DFT results

Formula & Space group & System & Functional & Volume [A^3/atom] & experiment \\
\hline
Be3Fe2Zr3O12 & Ia-3d & - & r2SCAN+U & 9.6 & - \\
Be2Pt3U & P6/mmm & - & GGA-PBE & 15.2 & - \\
Ga9La4Ge & Amm2 & - & r²SCAN & 22.6 & - \\
Tl6GeO8As & P3 & - & r²SCAN & 20.7 & - \\
Co2Sr2O5 & P4/nbm & - & r2SCAN+U & 13.0 & Co2Sr2O5 (Ima2): volume = 13.36 Å³/atom (diffraction) \\
Cd4Nd2Sb2As3 & R-3m & - & r²SCAN & 28.3 & - \\
Sn2Zr5Te3S9 & Pm & no spin & r2SCAN+rVV10 & 26.7 & - \\
Na2HgF4 & Pbam & - & r²SCAN & 13.9 & - \\
Bi3Au3Gd2 & Imm2 & - & r²SCAN & 29.3 & - \\
Mn3YLa2P3O3 & Cmme & - & r²SCAN & 17.6 & - \\
Al3FeBa2O8 & P3 & - & r2SCAN+U & 15.3 & - \\
Na3SbS4 & Pban & - & r²SCAN & 26.0 & Na3SbS4 (P-421c): volume = 23.39 Å³/atom (diffraction) \\
CoZrSi & P4/nmm & - & r²SCAN & 14.9 & - \\
Al2PdYb & Cmcm & - & r²SCAN & 19.0 & - \\
Ta3Ba2RbO10 & I4mm & - & r²SCAN & 15.1 & - \\
Ni3Ca4C5 & C2/m & - & r²SCAN & 16.9 & - \\